Calculated properties

SnC$_8$Si (space group P1, No. 1), P1-ordered, unlike-pair fraction 80%; HSEsol; calculated E$_g$: 1.39 eV
Sr$_2$LaNbO$_6$ (space group Pmm2, No. 25), (001)-plane biaxial strain: -1.5%; PET-OMat-S (machine-learned potential); E$_{strain}$: 2.761 meV atom⁻¹; mean biaxial stress (tension positive): -1.648 GPa
CaPbTi$_2$O$_6$ (space group P4mm, No. 99), under 10 GPa; PBE (remark: doubtful); birefringence (n$_e$ − n$_o$): -0.111
tausonite (SrTiO$_3$), uniaxial [111] strain of +2.4%; PBE0; calculated minimum direct band gap: 4.224 eV; vs experimental value: unstrained SrTiO3 (cubic perovskite, Pm-3m): smallest direct gap 3.75 eV
HfSSe (space group P3m1, No. 156), (0001)-plane biaxial strain: +1.5%; PBE0; calculated E$_g$: 2.10 eV
epsilon-InSe, +3% equibiaxial strain in (0001), other strain components zero; LDA (VWN); calculated E$_g$: 0.00 eV; vs experimental value: unstrained InSe (P-6m2): band gap 1.31 eV (4 K, near-band-edge photoluminescence peak)
NiCuAl$_4$ (space group P4/mmm, No. 123); LDA (remark: doubtful: it includes the strain energy of another functional's geometry); E$_{form}$: -0.20 eV atom⁻¹
CsAu$_3$O$_2$ (space group P$\bar{3}$m1, No. 164), (10$\bar{1}$0)-plane biaxial strain: -1.5%; TPSS (remark: doubtful); electron effective mass m*: 1.81 m_0
HfNb$_2$TiO$_8$ (space group Cmm2, No. 35), (010)-plane biaxial strain: +4.5%; MACE-MPA-0 (machine-learned potential); volume: 12.8 Å3/atom
InAsAl$_2$P$_4$ (space group P3m1, No. 156); r2SCAN+D3(BJ) (remark: doubtful); N(E) within ~0.2 eV of E$_F$: 0.160 states/eV per atom
SnSiO$_4$ (space group C222$_1$, No. 20), uniaxial [100] strain of +0.8%; PBE; E$_{strain}$: 0.007 meV atom⁻¹; uniaxial normal stress (compression negative): 0.179 GPa
BiGaO$_3$ (space group R$\bar{3}$, No. 148); revPBE (remark: doubtful: it relaxed to a cell whose proportions differ from the given one's by over 8%); frequency of the lowest Γ-point optical mode (negative values denote imaginary frequencies): 97.98 cm^-1